Computed values

Be2Pb3S5 (No. 139) / HSE06 / density 5.855 g/cc / mean nearest-neighbor separation 2.312 angstrom / length of lattice vector a 4.138 angstrom / c 26.50 angstrom / ⟨d⟩ from the Be site to its 6 NNs 2.634 angstrom
FePdO2 (No. 166) / PBEsol / DOS within ~0.2 eV of EF 0.935 states/eV per atom / mean magnitude of the group velocity on the Fermi surface 1.682 10⁵ m/s / spin polarisation of the electronic states near the Fermi level -79.55 % / maximum site-projected spin moment 1.048 μ_B
NiCoW2Nb4 (No. 166), (0001) biaxial strain, ε = +1% / MACE-MPA-0 (machine-learned potential) / strain energy 2.880 meV atom⁻¹ / avg. in-plane stress (+ = tension) 2.885 GPa
TiY3N (No. 221) / SevenNet-l3i5 (machine-learned potential) / incompressibility 83 GPa
Al2Mg3Se6 (No. 146) / r²SCAN / incompressibility 37 GPa
GaPt2Ag2 (No. 71) / r²SCAN / DOS within ~0.2 eV of EF 0.223 states/eV per atom
Rh2BaP2 (No. 139) / r²SCAN / volume 19.8 Å³ per atom
Cs2GeI4 (No. 139) / PBEsol / volume 45.3 Å³ per atom
Li2BaCd2Ge2 (R-3m), +1% uniaxial strain along [1-100] / PBEsol / length of lattice vector a 4.582 angstrom / c 25.77 angstrom / density 5.581 g/cc / mean nearest-neighbor separation 2.806 angstrom / minimum first-shell distance around Cd 2.692 angstrom / first-shell Cd bond distance (max.) 2.811 angstrom; vs measured: unstrained Li2BaCd2Ge2 (R-3m): a = 4.593, c = 26.119 Å (single crystal, 200 K, single-crystal X-ray diffraction)
TiNbMn2 (P4/mmm) / r²SCAN (remark: doubtful) / DOS within ~0.2 eV of EF 0.858 states/eV per atom / mean magnitude of the group velocity on the Fermi surface 3.715 10⁵ m/s / spin polarisation of the electronic states near the Fermi level -31.31 % / maximum site-projected spin moment 2.047 μ_B
HfZr3Si8 (Cm), Cm order / r²SCAN / DOS within ~0.4 eV of EF 0.252 states/eV per atom
Nb2CrMn3Ir6 (C2/m) / LDA (remark: doubtful) / net magnetization 0.32 μB per atom
GaScY2N4 (No. 5) / LMBJ / conduction-band effective mass 0.38 m_e
ZnPt4Fe (No. 123), (001) biaxial strain, ε = -4.5% / PBEsol / length of lattice vector a 2.621 angstrom / c 11.87 angstrom / density 18.36 g/cc / mean nearest-neighbor separation 2.621 angstrom / first-shell Zn bond distance (max.) 2.669 angstrom / ε⊥ (normal to the (001) plane) 5.476 %
Sn4Fe (No. 124) / PBEsol+DMFT / largest paramagnetic-state d-shell local moment at long times 0.460 μ_B / largest unscreened (instantaneous) d-shell local moment 1.768 μ_B / quasiparticle mass enhancement factor m*/mb 1.460
HfBaS3 (No. 148) / revTPSS / computed minimum direct band gap 2.600 eV